First-principles data

DFT (LDA) run on HfO2 (space group Pca2_1) finished: calculated smallest valence-to-conduction band gap at the same k-point = 4.607 eV; vs experiment: HfO2 (monoclinic, P21/c): smallest direct gap 5.61 eV (powder, 300 K, diffuse reflectance)
r2SCAN+D3(BJ) run on TaVO5 (space group Pmn2_1), +0.8% biaxial strain in the (010) plane finished: calculated smallest valence-to-conduction band gap at the same k-point = 2.138 eV
HSE06@PBE run on cubic LaAlO3, +1% uniaxial strain along [001] finished: calculated smallest valence-to-conduction band gap at the same k-point = 5.205 eV; vs experiment: unstrained LaAlO3 (perovskite, R-3c): band gap 5.6 eV
LAK run on Li2TaNbO6 (space group Pmm2) finished: calculated smallest valence-to-conduction band gap at the same k-point = 2.682 eV
HSE06@PBE run on LaH2F (space group P6/mmm) finished: calculated smallest valence-to-conduction band gap at the same k-point = 3.311 eV
optB88-vdW run on WMoS3Se (space group P3m1) finished: calculated smallest valence-to-conduction band gap at the same k-point = 1.504 eV
HSE06@PBE run on CuAu-ordered InGaP2 (space group P-4m2) finished: calculated smallest valence-to-conduction band gap at the same k-point = 1.464 eV; vs experiment: Ga0.5In0.5P (alloy, F-43m): band gap 1.98 eV
DFT-r2SCAN run on YScAlN3 (space group I4mm), at 12 GPa finished: calculated smallest valence-to-conduction band gap at the same k-point = 0.801 eV